First-principles data

TeS (P212121) / DFT (LDA) / computed largest spacing between adjacent energy levels near the Fermi level 0.797 eV / computed E_gap (HOMO-LUMO) 0.797 eV
HgZn7SeTe7 (Pm), I substituting for Te (site 3 of 7), 1 in 14 / hybrid DFT (HSE06) / computed largest spacing between adjacent energy levels near the Fermi level 1.471 eV / computed E_gap (HOMO-LUMO) 0.000 eV
Al₂NP (P3m1), Se-on-P substitution (SeP) (site 2 of 2), sublattice concentration 1/8 / hybrid DFT (HSE06) / computed largest spacing between adjacent energy levels near the Fermi level 0.649 eV / computed E_gap (HOMO-LUMO) 0.000 eV
ilmenite SnCdO₃ / DFT (r2SCAN) / computed largest spacing between adjacent energy levels near the Fermi level 1.798 eV / computed E_gap (HOMO-LUMO) 1.798 eV; vs observed: band gap 3.07 eV (ilmenite)
In₃Sc₂YN₆ (P4mm), neutral In-on-Y antisite defect (InY), 48-atom supercell / DFT-PBEsol / computed largest spacing between adjacent energy levels near the Fermi level 0.399 eV / computed E_gap (HOMO-LUMO) 0.399 eV
Nb₂GeO₆ (Cc) / r2SCANh / computed largest spacing between adjacent energy levels near the Fermi level 2.792 eV / computed E_gap (HOMO-LUMO) 2.792 eV
Ca2LaNbO6 (Pc), Mo substituting for Nb, 1 in 4 / hybrid DFT (HSE06) / computed largest spacing between adjacent energy levels near the Fermi level 2.200 eV / computed E_gap (HOMO-LUMO) 1.973 eV / total magnetic moment per cell 1 Bohr magnetons / maximum local spin moment 0.590 Bohr magnetons
SnSiGe2 (P-4m2) / hybrid DFT (HSE06) / computed largest spacing between adjacent energy levels near the Fermi level 0.294 eV / computed E_gap (HOMO-LUMO) 0.294 eV
BaScAsO5 (C2/c) / HISS / computed largest spacing between adjacent energy levels near the Fermi level 5.772 eV / computed E_gap (HOMO-LUMO) 5.772 eV
Mg₂PN₃ (Cmc2₁), B-on-P substitution (BP), sublattice concentration 1/6 / hybrid DFT (HSE06) / computed largest spacing between adjacent energy levels near the Fermi level 3.504 eV / computed E_gap (HOMO-LUMO) 0.386 eV / total magnetic moment per cell 1.999 Bohr magnetons / maximum local spin moment 0.523 Bohr magnetons; vs observed: undoped Mg2PN3 (Cmc21): optical gap 5.0 eV (at an unstated temperature, by diffuse reflectance spectroscopy)
TiAl₂MgO₆ (R3) / RS-DDH / computed largest spacing between adjacent energy levels near the Fermi level 6.165 eV / computed E_gap (HOMO-LUMO) 6.165 eV
Ga₄Se₃S (Pmc2₁) / HSE06+D3(BJ) / computed largest spacing between adjacent energy levels near the Fermi level 1.806 eV / computed E_gap (HOMO-LUMO) 1.806 eV
cubic perovskite SrSiO₃ / hybrid DFT (HSE06) / computed largest spacing between adjacent energy levels near the Fermi level 4.694 eV / computed E_gap (HOMO-LUMO) 4.694 eV
PtGaAgO₄ (Imma), Cd-on-Ag substitution (CdAg), sublattice concentration 1/4 / hybrid DFT (HSE06) / computed largest spacing between adjacent energy levels near the Fermi level 1.530 eV / computed E_gap (HOMO-LUMO) 0.000 eV / total magnetic moment per cell 1 Bohr magnetons / maximum local spin moment 0.285 Bohr magnetons
BiZnSrH (P3m1), neutral Sr-site vacancy (VSr), 36-atom supercell / DFT (r2SCAN) / computed largest spacing between adjacent energy levels near the Fermi level 0.817 eV / computed E_gap (HOMO-LUMO) 0.000 eV
rhombohedral GaLaO₃, Ba-on-La substitution (BaLa), sublattice concentration 1/8 / r2SCAN+D4 / computed largest spacing between adjacent energy levels near the Fermi level 4.424 eV / computed E_gap (HOMO-LUMO) 0.000 eV; vs observed: undoped GaLaO3 (orthorhombic perovskite, Pnma): band gap 4.4 eV